[SevenNet-l3i5 (machine-learned potential)] lutetium (Lu) [P63/mmc, hexagonal], ε_[11-20] = -1.5%, uniaxial: volume = 29.4 Å³/atom; vs experimental value: unstrained Lu (P63/mmc): volume 29.50 Å³/atom (diffraction)
[AM05] Hf6NO [P3, trigonal]: density of states within about 0.4 eV of the Fermi level = 0.555 states/eV per atom
[RPA@r2SCAN] BeMgO2 [I-42d, tetragonal]: energy of formation = -2.92 eV/atom
[DFT-r2SCAN] Cd3Be3SSe5 [Cm]: hole mass (harmonic mean over directions) = 0.482 m_e
[HSE12s] Sc3Pd2Hg [P4/mmm, tetragonal]: density of states within about 0.2 eV of the Fermi level = 0.563 states/eV per atom
[rVV10] MgNi5Sn [P4/mmm, tetragonal]: lowest optical phonon at the zone centre (negative if imaginary) = 95.96 cm⁻¹
[AM05] Fe3PtCo4 [P4/mmm, tetragonal]: density of states within about 0.2 eV of the Fermi level = 0.758 states/eV per atom, spin polarisation near the Fermi level = -57.59 %, largest spin moment on one atom = 2.731 μB
[DFT-r2SCAN] Cu2HgIn2Se5 [Cm, monoclinic]: energy of formation = -0.49 eV/atom
[HSEsol] URhGa5 [P4/mmm]: theoretical band gap = 0.00 eV
[MACE-MPA-0 (machine-learned potential)] Ag5Ge [R32, rhombohedral]: bulk modulus = 73 GPa
[HISS] Fe7Rh3PdNi3 [P4mm, tetragonal] (remark: doubtful: the run may have ended in a false, metastable or unconverged electronic or spin state): net moment = 1.92 μB/atom
[vdW-DF3-opt1] Ti4RuFe3 [I4/mmm, tetragonal], -2.25% biaxial strain parallel to (001): volume = 12.5 Å³/atom
[rVV10] C9H5N [P-1]: energy of formation = 0.20 eV/atom
[DFT-PBEsol] Mo4N3 [C2/m, monoclinic]: bulk modulus = 346 GPa
[PET-OMat-S (machine-learned potential)] FeAg2Cu3Sn6 [P3m1]: volume = 20.8 Å³/atom
[HSEsol] Ag2FeSnS4 [Fmm2, orthorhombic], biaxially strained by +2% in the (001) plane, cell otherwise fixed: theoretical band gap = 1.30 eV
[WC] Mn5Fe4Ni [P4/mmm, tetragonal]: energy of formation = 0.10 eV/atom
[PBEsol+D3(BJ)] KNaSr2Cl6 [R3, rhombohedral], ε_[11-20] = +1.5%, uniaxial (remark: doubtful): hole mass (harmonic mean over directions) = 1.696 m_e
[DFT-PBEsol] BaZrTiO5 [C2/c, monoclinic]: median energy of the optical transitions = 7.406 eV
[r2SCAN+rVV10] Cu2MnHfS4 [I-42m, tetragonal], biaxially strained by +2% in the (010) plane, cell otherwise fixed: hole mass (harmonic mean over directions) = 1.476 m_e, largest spin moment on one atom = 4.385 μB
[MACE-MPA-0 (machine-learned potential)] GaAl4PSb4 [R3m, rhombohedral]: elastic constant C44 = 23.72 GPa, Poisson's ratio (Hill average) = 0.300, Vickers hardness (empirical estimate) = 3.978 GPa, longitudinal speed of sound in a polycrystal = 4.708 km/s, transverse speed of sound in a polycrystal = 2.518 km/s, elastic Debye temperature = 276.4 K
[PBEsol+DMFT] CrN2 [P-6m2]: largest lasting moment of a d shell in the paramagnet = 0.024 μB, largest instantaneous moment of a d shell = 1.821 μB
[MACE-MPA-0 (machine-learned potential)] Ru2CoAl4 [P4/mmm, tetragonal]: elastic constant C44 = 86.28 GPa, Poisson's ratio (Hill average) = 0.292, longitudinal speed of sound in a polycrystal = 6.705 km/s, transverse speed of sound in a polycrystal = 3.635 km/s, elastic Debye temperature = 497.0 K
[DFT-r2SCAN] Pb3HgSe4 [P4/mmm, tetragonal]: volume = 28.2 Å³/atom
[DFT-PBEsol] Li3Ag2Cu [Amm2, orthorhombic]: density of states within about 0.2 eV of the Fermi level = 0.316 states/eV per atom
[PET-OMAD-S (machine-learned potential)] chalcopyrite zinc germanium phosphide, ε_[110] = +2%, uniaxial: volume = 19.9 Å³/atom; vs experimental value: unstrained ZnGeP2 (I-42d): volume 20.05 Å³/atom (diffraction)
[DFT-r2SCAN] TiIr2 [Fd-3m, cubic]: bulk modulus = 270 GPa
[DFT-PBEsol] HfMo2Mn [F-43m, cubic]: density of states within about 0.2 eV of the Fermi level = 0.752 states/eV per atom, mean Fermi velocity = 4.083 10⁵ m/s
[SCAN] Sn2SiGe2 [R3m, rhombohedral]: density of states within about 0.2 eV of the Fermi level = 0.091 states/eV per atom
[optB88-vdW] CuInSTe [R3m] (remark: doubtful): mean Fermi velocity = 3.427 10⁵ m/s
[DFT-r2SCAN] La2FeTe [R-3m, rhombohedral]: energy of formation = -0.56 eV/atom
[PBEsol+DMFT] Ca6Fe2O [Fm-3m, cubic]: theoretical band gap = 0.00 eV